formula & symmetry & case & theory & remark & result & experimental value \\
\hline
PtMoSe₂Te₂ & P3m1 & - & PBE+D3(BJ) & - & mean atomic volume 22.2 Å^3/atom & - \\
Mn₂GaB & Pmn2₁ & - & DFT (LDA) & - & near-Fermi-level density of states (DOS, window half-width ≈ 0.2 eV) 0.813 states/eV per atom; spin polarization P close to the Fermi level -2.81 %; largest on-site spin moment 1.978 Bohr magnetons & - \\
Ba₂ZrNbO₆ & P4/mmm & ε_[001] = -4.5%, uniaxial & revPBE & - & near-Fermi-level density of states (DOS, window half-width ≈ 0.2 eV) 0.213 states/eV per atom; ΔE vs. the undeformed cell 26.72 meV/atom; uniaxial stress (tension positive) -13.69 GPa & - \\
cadmium titanium oxide & R3c & - & DFT (LDA) & - & calculated E_gap 2.48 eV & CdTiO3 (Pnma): band gap = 2.8 eV (powder, diffuse reflectance) \\
NaCr₄Mn₃O₁₂ & Im-3 & - & PBE+U & - & lattice constant a 7.431 angstrom & - \\
1T-TaSe2 & P-3m1 & -3% biaxial strain in the (0001) plane & DFT (LDA) & - & lowest ω_opt(Γ) (< 0 if imaginary) 158.5 1/cm & - \\
Sc₂AsPO₈ & I-4m2 & under biaxial strain of -1.5% in the (001) plane & DFT-PBEsol & - & mean atomic volume 10.8 Å^3/atom & - \\
InAlPAs & Pmm2 & under biaxial strain of -1.5% in the (001) plane & DFT-PBEsol & - & calculated minimum direct energy gap 1.048 eV & - \\
LiFeP & P4/nmm & - & DFT (r2SCAN) & - & mean atomic volume 13.1 Å^3/atom & - \\
TaTi₂VSi₄ & Pmmm & under biaxial strain of -1.2% in the (001) plane & DFT-PBE & - & near-Fermi-level density of states (DOS, window half-width ≈ 0.2 eV) 0.553 states/eV per atom; ΔE vs. the undeformed cell 2.212 meV/atom; average in-plane stress (σxx + σyy)/2 (tensile > 0) -2.047 GPa & - \\
NiAs-type chromium antimonide & - & - & DFT-PBEsol & - & near-Fermi-level density of states (DOS, window half-width ≈ 0.2 eV) 0.536 states/eV per atom; spin polarization P close to the Fermi level 28.43 %; largest on-site spin moment 2.561 Bohr magnetons & ordered moment = 2.7 μB (hexagonal, for Cr, neutron diffraction) \\
GeSi₂O₆ & C222 & under biaxial strain of -0.8% in the (001) plane & DFT-PBEsol & - & lattice constant a 5.091 angstrom; lattice parameter b 8.959 angstrom; c-axis length 5.713 angstrom; crystal density 2.865 g/cm^3; average nearest-neighbour interatomic distance 1.625 angstrom; d_min(Ge–first shell) 1.729 angstrom & - \\
TiPtSi2 & Pmmm & - & revPBE & - & near-Fermi-level density of states (DOS, window half-width ≈ 0.2 eV) 0.543 states/eV per atom; average Fermi velocity 4.601 10⁵ m/s & - \\
ScYSi₂O₇ & C2 & - & DFT (LDA) & - & me* 1.80 m₀ & - \\
SiWO₅ & Pm & - & PET-OMAD-S (machine-learned potential) & - & lowest ω_opt(Γ) (< 0 if imaginary) 134.4 1/cm & - \\
Co₄GeBi & P-6m2 & - & DFT (LDA) & - & total magnetic moment per atom 0.20 μ_B/atom & - \\
L11 NiCu & - & - & DFT-PBEsol & - & mean atomic volume 10.7 Å^3/atom & - \\
wurtzite beryllium telluride & - & under biaxial strain of -3.6% in the (0001) plane, other dimensions fixed & GFN1-xTB (tight binding) & - & ΔE vs. the undeformed cell 42.33 meV/atom; average in-plane stress (σxx + σyy)/2 (tensile > 0) -9.490 GPa & - \\
Mo₃VS₄Se₄ & P3m1 & under biaxial strain of +0.5% in the (0001) plane & PBE+D3(BJ) & - & lattice constant a 3.228 angstrom; c-axis length 24.59 angstrom; crystal density 5.861 g/cm^3; average nearest-neighbour interatomic distance 2.433 angstrom; d_min(Mo–first shell) 2.406 angstrom; d_max from Mo to its first coordination shell 2.527 angstrom & - \\
Al₅P₄As & R3m & - & GFN1-xTB (tight binding) & - & compression modulus 69 GPa & - \\
Zr₂CN & P4mm & - & PET-OMAD-S (machine-learned potential) & - & formation energy per atom -1.50 eV per atom & - \\
Ga₂SbAs & Pmm2 & under biaxial strain of +2% in the (001) plane & MACE-MPA-0 (machine-learned potential) & - & ΔE vs. the undeformed cell 4.117 meV/atom; average in-plane stress (σxx + σyy)/2 (tensile > 0) 1.212 GPa & - \\
AgP₂VSe₆ & C2 & - & RPBE & doubtful: it includes the strain energy of another functional's geometry & formation energy per atom -0.18 eV per atom & - \\
Zr3N2O3 & Cmc21 & +0.75% biaxial strain in the (001) plane & DFT-PBEsol & - & mean atomic volume 14.3 Å^3/atom & - \\
Na3SbTe4 & Pm-3m & - & DFT-PBEsol & - & C11 89.28 GPa; C12 5.29 GPa; C44 -5.84 GPa & - \\
scheelite-type NaO₄I & - & - & GW (G0W0 from PBE) & - & calculated minimum direct energy gap 4.254 eV & - \\
Mn₂FePtNi₄ & Pmm2 & under biaxial strain of +1.5% in the (010) plane & DFT-PBEsol & - & lattice constant a 3.628 angstrom; lattice parameter b 3.518 angstrom; c-axis length 7.263 angstrom; crystal density 10.67 g/cm^3; average nearest-neighbour interatomic distance 2.489 angstrom; d_min(Fe–first shell) 2.464 angstrom & - \\
Sn2SSe2Te & P3m1 & - & DFT (LDA) & - & near-Fermi-level density of states (DOS, window half-width ≈ 0.2 eV) 0.440 states/eV per atom & - \\
Ta₆PtAl & Pm-3 & - & MACE-MPA-0 (machine-learned potential) & - & formation energy per atom -0.30 eV per atom & - \\
C40 tungsten disilicide & - & under biaxial strain of +0.8% in the (0001) plane & DFT (r2SCAN) & doubtful: the gap is so narrow that the bands may be crossed or inverted & calculated minimum direct energy gap 0.590 eV & - \\
CdZnTe₂ & R3m & - & DFT-PBEsol & - & calculated minimum direct energy gap 0.702 eV & - \\
NaFe2As2 & I4/mmm & - & DFT (LDA) & - & total magnetic moment per atom 0.58 μ_B/atom & - \\